Calculated properties

formula & symmetry & method & remark & formation enthalpy [eV per atom] & experiment \\
\hline
orthorhombic HfTiO₄ & No. 26 & PBE & doubtful: it includes the strain energy of another functional's geometry & -3.14 & HfTiO4 (orthorhombic alpha-PbO2 type, disordered, Pbcn): formation enthalpy -2034 kJ/mol (powder, 298 K, oxide-melt solution calorimetry with tabulated oxide enthalpies) \\